Simulation summary

According to DFT-PBEsol, α-cadmium indium selenide ([110]–[001] shear strain: +4.5%) (remark: without LO-TO splitting) has a top optical phonon of 209 cm-1.

According to DFT (LDA), rutile TiO2 (P42/mnm) (+2% uniaxial strain along [001]) has a computed band gap of 1.74 eV. In the lab, unstrained TiO2 (rutile, P42/mnm) shows a band gap of 3.0 eV (bulk).

According to DFT-PBEsol, ordered PbSe0.4Te0.6 (C2/m) ((001)-plane biaxial strain: -0.5%) has an energy relative to the unstrained cell of 0.513 meV/atom and a mean in-plane stress, positive in tension of -0.506 GPa.

At the DFT (LDA) level, hcp hafnium shows a density of states within about 0.2 eV of the Fermi level of 0.814 states/eV per atom and a mean Fermi velocity of 3.856 10⁵ m/s.

At the DFT-PBEsol level, MgGa2S2Se2 (C2) (+0.75% biaxial strain in the (001) plane) shows a mean electron mass of 0.21 m_e.

At the r2SCAN+rVV10 level, Ir3AlPb2I2 (Imm2) shows a density of states within about 0.2 eV of the Fermi level of 0.464 states/eV per atom.

At the MACE-MPA-0 (machine-learned potential) level, D023 hafnium trialuminide shows a volume of 16.9 Å³/atom.

At the revPBE level, strontium titanate (P4mm) shows a hole mass (harmonic mean over directions) of 1.279 m_e.

According to PBEsol0, Ga6AlSb2As5 (Cm) has a computed band gap of 1.29 eV.

At the MACE-MPA-0 (machine-learned potential) level, YCo5 (P6/mmm) (-1.5% biaxial strain in the (10-10) plane, other dimensions held) shows an energy relative to the unstrained cell of 7.082 meV/atom and a mean in-plane stress, positive in tension of -5.722 GPa.

According to MEAM (force field), Al3Mg (Cmmm) ((001)-plane biaxial strain: +3%) has a volume of 18.8 Å³/atom.

At the PET-OMAD-S (machine-learned potential) level, RuCu (Pm-3m) shows an energy of formation of 0.48 eV/atom.

According to DFT-PBEsol, ordered InP0.6As0.4 (R3m) has a lattice constant a of 4.216 Å, a lattice constant c of 51.65 Å, a density of 5.118 g/cm³ and a mean distance to the nearest neighbour of 2.564 Å.

According to DFT-PBE, rock salt titanium nitride has an elastic constant C44 of 165.8 GPa, a Poisson's ratio (Hill average) of 0.224, a longitudinal speed of sound in a polycrystal of 9.917 km/s, a transverse speed of sound in a polycrystal of 5.918 km/s and an elastic Debye temperature of 917.2 K. Experiment gives TiN (Fm-3m) a C44 of 163 GPa (cubic), a Poisson's ratio of 0.22, a longitudinal speed of sound of 9.4 km/s (Brillouin scattering), a transverse speed of sound of 5.72 km/s (Brillouin scattering) and a Debye temperature of 636 K (rock-salt (B1)).

According to DFT-PBE, NiO3Sb (P4mm) has a density of states within about 0.2 eV of the Fermi level of 0.410 states/eV per atom.

At the PBE+D3 level, InAlAsBi (Pmm2) shows a volume of 30.7 Å³/atom.

At the DFT-PBE level, magnesium silicon arsenide (Pna2_1) shows a hole mass (harmonic mean over directions) of 0.279 m_e.

At the DFT-r2SCAN level, antiperovskite Ca3OPb (Pm-3m) (uniaxial strain ε = +1% along [110]) shows an energy relative to the unstrained cell of 0.728 meV/atom and a uniaxial stress, positive in tension of 1.159 GPa.

According to DFT-PBEsol, cubic perovskite potassium tin iodide (Pm-3m) (in the RbSnI3 lattice) (remark: doubtful: the gap is so narrow that the bands may be crossed or inverted) has a computed band gap of 0.13 eV.

At the DFT-PBE level, Al2LuO6Sc (Pmma) (4 GPa) shows a longest distance from O to its first shell of neighbours of 2.129 Å and a change in volume of -2.052 %.

According to PW91, aluminum nitride (F-43m) ((111)-plane biaxial strain: -1%) has a lowest optical phonon at the zone centre (negative if imaginary) of 647.9 cm⁻¹, a mean electronic relative permittivity of 4.554, a long-wavelength refractive index (mean over directions) of 2.134 and a birefringence (extraordinary less ordinary index) of 0.011. In the lab, unstrained AlN (P63mc) shows a refractive index of 2.15 (at 413.3 nm). In the lab, unstrained AlN (zinc blende, F-43m) shows an electronic permittivity of 4.2.

According to DFT-PBEsol, an atomically thin sheet of BiBrInP (both in-plane lattice constants changed by +1%) has a lowest optical phonon at the zone centre (negative if imaginary) of 61.03 cm⁻¹.

According to BLYP, an atomically thin sheet of hafnium silicon telluride (both in-plane lattice constants changed by +1%) (remark: doubtful) has a density of states within about 0.2 eV of the Fermi level of 0.298 states/eV per atom.

At the DFT (LDA) level, an atomically thin sheet of BiSbSe3 shows a mean electron mass of 0.10 m_e.

According to PET-OMat-S (machine-learned potential), Ag5CuSn2 (Pm) (uniaxial strain ε = -2% along [010]) has a volume of 18.7 Å³/atom.

At the PBE+D3(BJ) level, MoReS4 (Pm) (uniaxial strain ε = +0.5% along [100]) shows a computed band gap of 0.00 eV.

According to DFT-PBE, orthorhombic lanthanum tantalate ((001)-plane biaxial strain: -2.4%) has a longest distance from Ta to its first shell of neighbours of 2.166 Å and a strain normal to the (001) plane of 2.533 %.

At the vdW-DF2 level, Ni9Al2Ge (P-3m1) shows a largest spin moment on one atom of 0.176 μB.

According to PET-OMat-S (machine-learned potential), Cd2Pt (Fm-3m) has a shear modulus (Hill average) of 11.33 GPa, a Young's modulus (Hill average) of 32.49 GPa, an elastic constant C11 of 95.41 GPa, an elastic constant C12 of 75.29 GPa and an elastic constant C44 of 12.27 GPa.

According to PBE+D3(BJ), WSe3 (P4/mbm) (+1.5% biaxial strain in the (001) plane) has a volume of 34.4 Å³/atom.

At the PET-OMat-S (machine-learned potential) level, Nb2Pd3Te8 (Pbam) shows an energy of formation of -0.44 eV/atom.

According to DFT-r2SCAN, Cd2TiSnO6 (R3) has a volume of 12.5 Å³/atom.